Compound; Symmetry; System; Method; Remark; Result; expt.
orthorhombic RhPtAl₂; Pmmm; -; DFT-LDA; -; E_form -1.03 eV/atom; -
Ca2CuAuN; P4/mmm; -; GGA-PBEsol; without LO-TO splitting; highest optical phonon frequency at Γ 661 cm^-1; -
orthorhombic CoPdNi₄; Cmmm; -; EAM (force field); -; "Hill shear modulus 66.51 GPa; VRH Young's modulus 176.4 GPa; Hill-averaged Poisson ratio 0.326; polycrystalline longitudinal sound velocity 5.214 km/s; transverse sound velocity vt of the polycrystalline aggregate 2.648 km/s; elastic Debye temperature θD 389.5 K"; -
cubic Cu₃AsSe₄; P-43m; -; r2SCAN meta-GGA; -; "lattice constant a 5.557 Å; D_calc 5.627 g/cc; mean nearest-neighbour distance 2.395 Å"; Cu3AsSe4 (sphalerite): density = 5.61 g/cm³ (experimental)
rhombohedral NiZrO₃; R-3; +1.5% biaxial strain in the (10-10) plane; HSE06 hybrid DFT; -; "max. atomic spin moment ms 1.760 Bohr magnetons; ΔE vs. the undeformed cell 3.963 meV/atom; ⟨σ∥⟩ (tension positive) 3.692 GPa"; -
cubic magnesium peroxide; Pa-3; -1.5% biaxial strain in the (001) plane; PBEsol+D3(BJ); -; calculated min. direct gap 4.183 eV; MgO2 (Pa-3): optical gap = 4.41 eV (nanostructure, UV-Vis absorption)
LaNiAl3; I4mm; -; r2SCAN meta-GGA; -; (ρλ)_c 14.46 10⁻¹⁶ Ω m²; -
Bi2S2Te; C2/m; -; rev-vdW-DF2; -; E_form -0.35 eV/atom; -
tetragonal cadmium cyanamide; I-42d; -1.5% biaxial strain in the (100) plane; HSE06 hybrid DFT; -; "c 5.522 Å; D_calc 3.716 g/cc; mean nearest-neighbour distance 1.465 Å; distance from nitrogen to the closest atom in its first coordination shell 1.221 Å; distance from N to its farthest first-shell neighbor 1.221 Å; ε⊥ (normal to the (100) plane) 2.781 %"; -
rhombohedral BaAg₂Sn; R-3m; -; MS-PBEl; -; E_form -0.39 eV/atom; -
monoclinic magnesium metasilicate; C2/m; -; GGA-PBEsol; -; polarization-averaged long-wavelength refractive index 1.724; MgSiO3 (enstatite (orthorhombic)): refractive index = 1.65 (at 589 nm, single value)
tetragonal Ga₂AlSb₃; I-4m2; +3.6% uniaxial strain along [100]; GGA-PBEsol; -; "ΔE vs. the undeformed cell 8.511 meV/atom; uniaxial tensile stress (negative in compression) 2.612 GPa"; -
palmierite-type Ba₃Nb₂O₈; -; -3% biaxial strain in the (10-10) plane, other dimensions held; r2SCAN meta-GGA; doubtful: two programs disagree under PBEsol; distance from barium to the closest atom in its first coordination shell 2.480 Å; -
monoclinic Ni₅Si; C2/m; -; GGA-PBEsol; -; "lattice constant a 7.651 Å; b-axis length 3.491 Å; c 4.882 Å; D_calc 8.593 g/cc; mean nearest-neighbour distance 2.420 Å; average bond length from Si to its 12 closest atoms 2.442 Å"; -
monoclinic niobium pentoxide; C2/m; +1.6% uniaxial strain along [100]; HSE06 hybrid DFT; -; calculated min. direct gap 4.153 eV; unstrained Nb2O5 (orthorhombic T-phase, Pbam): band gap = 3.42 eV (powder, UV-vis spectroscopy)
Pt2Cu3Ag3; Fmmm; -; PET-OMAD-S (machine-learned potential); doubtful: the cell and its end members may not have kept one structure; ΔE_mix vs. Pm-3m PtCu₃ and Pm-3m PtAg₃ 67.71 meV/atom; -
tetragonal K₂MgGeO₄; I-4; -; GGA-PBEsol; -; cell volume per atom 15.4 A^3/atom; -
rhombohedral Mg₄RhPd₂Au; R-3m; +2% uniaxial strain along [0001]; TM; -; cell volume per atom 15.8 A^3/atom; -
hexagonal barium disilicide; P6/mmm; -1% biaxial strain in the (11-20) plane; GGA-PBEsol; -; lowest zone-center optical phonon frequency (negative if imaginary) -67.28 cm^-1; -
monoclinic Na₂PbGeSe₄; Cm; -; SevenNet-l3i5 (machine-learned potential); without LO-TO splitting; highest optical phonon frequency at Γ 256 cm^-1; -
trigonal cesium tellurite; P321; -; r²SCAN+D3(BJ); -; calculated min. direct gap 4.045 eV; -
Al5Sb3Se3; Pmm2; -; r²SCAN+SOC; -; cell volume per atom 28.4 A^3/atom; -
ZnHg3SSe2Te; Pmm2; -; GGA-PBEsol; -; bulk modulus 52 GPa; -
rhombohedral NaClF₆; R-3; -; PBEsol+D3(BJ); -; "elastic tensor component C13 19.27 GPa; elastic tensor component C33 57.96 GPa; elastic tensor component C44 12.95 GPa; Hill-averaged Poisson ratio 0.382; polycrystalline longitudinal sound velocity 3.196 km/s; transverse sound velocity vt of the polycrystalline aggregate 1.398 km/s"; -
trigonal Ni₂In₃; P-3m1; -; WC; doubtful: it includes the strain energy of another functional's geometry; E_form -0.22 eV/atom; formation enthalpy = -103.6 kJ/mol (298.15 K, experimental value quoted from Schmid)
monoclinic ordered MgTe₀.₅S₀.₅; Pm; -; r2SCAN meta-GGA; -; E_form -1.33 eV/atom; -
rhombohedral ZnIn₂SiO₆; R-3; -; r2SCAN meta-GGA; -; "lattice constant a 5.263 Å; c 12.96 Å; D_calc 6.715 g/cc; mean nearest-neighbour distance 1.887 Å"; -
HfMnPtRh; F-43m; -; r2SCAN meta-GGA; without LO-TO splitting; highest optical phonon frequency at Γ 196 cm^-1; -
monoclinic SnCSi₃; Cm; -; LAK; doubtful: it includes the strain energy of another functional's geometry; E_form 0.38 eV/atom; -
tetragonal ordered Mg₃Al₀.₅Ga₀.₅; P4/mmm; -; PET-OMat-S (machine-learned potential); -; bulk modulus 34 GPa; -
ScTiV2P2; I4mm; -; OFR2; -; cell volume per atom 14.3 A^3/atom; -
trigonal Si₃GeSn₂; P3m1; -2.25% biaxial strain in the (0001) plane; GGA-PBEsol; -; "D(E) averaged from about 0.2 eV below to about 0.2 eV above EF 0.053 states/eV per atom; ΔE vs. the undeformed cell 12.18 meV/atom; ⟨σ∥⟩ (tension positive) -3.558 GPa"; -